Computed values

## (10$\bar{1}$2)-oriented Y$_7$Ga$_{16}$Bi surface (space group P6/mmm, No. 191)
r2SCAN results
remark: perhaps lowered by a distortion
specific surface energy: 1.12 J m⁻²

## ZnSc$_3$Ga$_5$TiO$_{15}$ (space group C2/m, No. 12)
r2SCAN results
magnetic moment: 0.00 μB/atom

## Tl$_4$Hf$_3$O$_{12}$ (space group P$\bar{1}$, No. 2)
r2SCAN results
crystal density: 10.22 g/cm3
energy above the lowest-energy combination of other phases: 63 meV atom⁻¹
cohesive energy (E$_{coh}$): 5.39 eV per atom

## Sc$_2$SnO$_2$ (space group I4/mmm, No. 139)
r2SCAN+rVV10 results
compression modulus: 83 GPa

## NiAlBO4 (space group Pnma, no. 62)
r2SCAN+U results
compression modulus: 202 GPa

## NaBeAsO$_4$ (space group I$\bar{4}$, No. 82)
r2SCAN results
mean atomic volume: 12.0 Å³ per atom

## Na$_3$La$_4$AgTe$_8$ (space group R$\bar{3}$m, No. 166), no spin
r2SCAN+rVV10 results
mean atomic volume: 33.4 Å³ per atom

## (0 0 1)-oriented Zr$_4$TaC$_5$ surface (space group I4/m, No. 87)
r2SCAN results
remark: on (001), N next to Zr, H to C
r2SCAN dissociative adsorption energy of NH$_3$ (adjacent fragments): -0.35 eV

## CuPS (space group P213)
r2SCAN results
mean atomic volume: 15.8 Å³ per atom

## LiAgScInO$_4$ (space group P2$_1$/m, No. 11)
evGW0 from r2SCAN results
minimum direct band gap (evGW0): 3.69 eV

## Hg4SeS3 (space group Pmn21)
r2SCANh results
formation energy per atom: -0.25 eV per atom

## Sc$_6$In$_5$S$_{11}$ (space group P$\bar{3}$m1, No. 164)
r2SCAN+rVV10 results
G: 29 GPa
Young modulus: 74 GPa

## strontium metaborate (space group P2$_1$/c, No. 14)
r2SCAN+rVV10 results
mean atomic volume: 9.9 Å³ per atom
experimental value: SrB2O4 (Pbcn): volume = 12.26 Å³/atom (293 K, diffraction)

## Rb$_4$NaVWO$_4$F$_8$ (space group Pmm2, No. 25), no spin
r2SCAN+rVV10 results
crystal density: 4.49 g/cm3
cohesive energy (E$_{coh}$): 4.83 eV per atom

## Na$_3$CuSc$_2$In$_2$S$_8$ (space group P2/m, No. 10)
r2SCAN+rVV10 results
formation energy per atom: -1.44 eV per atom

## (1 0 $\bar{1}$)-oriented NaCu$_2$O$_4$ surface (space group P2/c, No. 13)
r2SCAN results
specific surface energy: 0.18 J m⁻²